| Compound | Symmetry | Case | Functional | Remark | Theoretical band gap [eV] | measured |
|---|---|---|---|---|---|---|
| CdZnS2 | P3m1 | - | PBE0@PBE | - | 3.16 | - |
| WMoO5 | Amm2 | - | PBE+rVV10L | - | 0.00 | - |
| A15 trichromium silicide | - | +4.5% shear strain between [110] and [001] | PBEsol | - | 0.00 | unstrained Cr3Si (A15, Pm-3n): band gap = 0 eV (metallic, no gap) |
| ordered Mo0.5W0.5S0.5Se1.5 | P3m1 | +3% uniaxial strain along [0001], other dimensions held | GFN1-xTB (tight binding) | doubtful: it relaxed to a cell whose proportions differ from the given one's by over 8% | 0.83 | - |
| ordered W0.5Mo0.5Te2 | - | two-dimensional structure | HSEsol | - | 1.61 | - |
| anatase-type stannic oxide | I41/amd | on the lattice of ZrO2 | HSE06 | - | 2.94 | unstrained SnO2 (rutile, P42/mnm): band gap = 3.7 eV (0 K) |
| Zr3TiNb2N6 | Pm | - | PBEsol | - | 0.00 | - |
| RuSbS | P21/c | +1.5% uniaxial strain along [010] | WC | - | 0.92 | - |
| Sc5YN6 | P-3m1 | - | r2SCAN | - | 0.33 | - |
| MgZn2O3 | P63mc | - | HSE06@PBE | - | 3.19 | MgZn2O3 (alloy, P63mc): band gap = 3.99 eV (film, optical transmission) |
| TaNbO5 | Pm | - | HSE06+D3(BJ) | - | 3.15 | - |
| ordered Hf0.5Zr0.5Cl3 | P312 | at 3 GPa | PBE+D3(BJ) | - | 0.00 | - |
| ordered Mg0.5Zn0.5O | P4mm | - | HSE06@PBE | - | 3.80 | Mg0.5Zn0.5O (alloy, P63mc): band gap = 4.5 eV (film) |
| Cd3SrF8 | Pm-3m | at 8 GPa | GW (G0W0 from PBE) | - | 6.45 | - |
| SrI2 | Pnma | -0.75% uniaxial strain along [100] | HSE06@PBE | - | 4.73 | - |
| WV3O8 | Cmmm | - | r2SCAN | - | 0.00 | - |